formula & symmetry & case & method & remark & result & expt. \\
\hline
CdZnGeO$_{4}$ & Pmma & - & HSEsol & - & theoretical lowest direct bandgap 2.171 eV & - \\
GdBi2O4I & P4/mmm & at 2 GPa & PBEsol & - & net magnetization 0.9 μB per atom & - \\
Ba4Hf3ZrS12 & P-1 & - & PET-OMat-S+D3(BJ) (machine-learned potential) & - & V/N 24 A^3/atom & - \\
Ni4B3 & C2/c & - & r2SCAN & - & D(E) averaged from about 0.4 eV below to about 0.4 eV above E$_{F}$ 0.398 states/eV per atom & - \\
InBSb$_{2}$ & P3m1 & at 6 gigapascals & PBE & - & D(E) averaged from about 0.2 eV below to about 0.2 eV above E$_{F}$ 0.456 states/eV per atom; mean Fermi speed 7.540 10⁵ m/s & - \\
Sc2O3 & R-3c & +1% uniaxial strain along [0001] & PBEsol & - & V/N 12 A^3/atom & unstrained Sc2O3 (Ia-3): volume = 11.80 Å³/atom (diffraction) \\
LaYGeI2 & - & sheet, +0.75% biaxial strain in its plane & LDA (VWN) & - & theoretical lowest direct bandgap 0.509 eV & - \\
ordered Sc$_{0.75}$Al$_{0.25}$N & R-3m & - & r2SCAN+rVV10 & - & V/N 11 A^3/atom & - \\
HgMgSnSe$_{2}$S$_{2}$ & C2 & - & PET-OMAD-S (machine-learned potential) & - & isotropic shear modulus μ (Hill approximation) 13.56 GPa; polycrystalline Young's modulus (Hill) 34.74 GPa & - \\
In3GaSe4 & P3m1 & - & MACE-MPA-0+D3(BJ) (machine-learned potential) & - & lowest zone-center optical phonon frequency (negative if imaginary) 17.42 cm-1 & - \\
ordered Cd$_{0.5}$Zn$_{0.5}$S & P3m1 & - & revPBE & - & formation energy per atom -0.7 eV per atom & - \\
rock-salt cesium fluoride & Fm-3m & - & PBE & - & V/N 29 A^3/atom & volume = 27.11 Å³/atom (diffraction) \\
GeBi2Te4 & - & sheet & PBE & - & E$_{vac}$ − E$_{VBM}$ 5.2 eV & - \\
W2NiAl5 & P4/mmm & - & PBE & - & D(E) averaged from about 0.2 eV below to about 0.2 eV above E$_{F}$ 0.564 states/eV per atom; spin polarization ratio near the Fermi energy -23.53 %; maximum atom-resolved spin moment 0.150 μB & - \\
ordered WS$_{0.25}$Se$_{1.75}$ & Pm & - & PBE+D3(BJ) & - & V/N 20 A^3/atom & - \\
Mg$_{2}$Ti$_{3}$O$_{8}$ & P6$_{3}$mc & - & rigid-ion Morse (force field) & - & V/N 11 A^3/atom & - \\
MnFePtPd & P4mm & - & LDA & not the ground state & net magnetization 1.8 μB per atom & - \\
rutile FeF2 & P42/mnm & +2% uniaxial strain along [100] & r2SCAN0 & - & theoretical band gap E$_{g}$ 4.6 eV & - \\
In$_{2}$GaAlO$_{6}$ & R3 & - & MS2 & - & hole eff. mass (directional harmonic avg.) 1.899 m_0 & - \\
CdZn$_{2}$O$_{3}$ & Cm & - & HSE06@PBE & - & theoretical lowest direct bandgap 1.774 eV & - \\
BaCaSn$_{2}$O$_{6}$ & P4/mmm & biaxially strained by -1.6% in the (001) plane & rigid-ion Morse (force field) & - & strain energy per atom 7.343 meV per atom; average in-plane stress (tensile positive) -5.660 GPa & - \\
corundum-type indium oxide & R-3c & - & optB88-vdW & doubtful: it includes the strain energy of another functional's geometry & energy relative to the Pbca phase -7.57 meV per atom & - \\
ordered Ge$_{1.5}$Si$_{1.5}$N$_{4}$ & Pm & - & PBE & - & theoretical band gap E$_{g}$ 3.4 eV & - \\
Zr2Ag & I4/mmm & at 3 GPa & MEAM (force field) & doubtful: it relaxed to a cell whose proportions differ from the given one's by over 8% & V/N 21 A^3/atom & Zr2Ag (I4/mmm) at ambient pressure: volume = 21.08 Å³/atom (diffraction) \\